Computed values

[DFT (LDA)] ordered Ba₀.₅Sr₀.₅ZrO₃ [Amm2] (remark: doubtful): hole mass (harmonic mean over directions) = 1.290 m_e
[DFT-r2SCAN] TiVGe₄ [F222], (001) biaxial strain, ε = -2.4%: theoretical band gap = 0.00 eV
[revPBE] Mo: volume = 16.0 Å³ per atom [observed: volume = 15.58 Å³/atom (diffraction)]
[DFT-PBEsol] B2 CoFe [Pm3̄m], (001) biaxial strain, ε = -2.4%: lowest optical phonon at the zone centre (negative if imaginary) = 255.2 cm⁻¹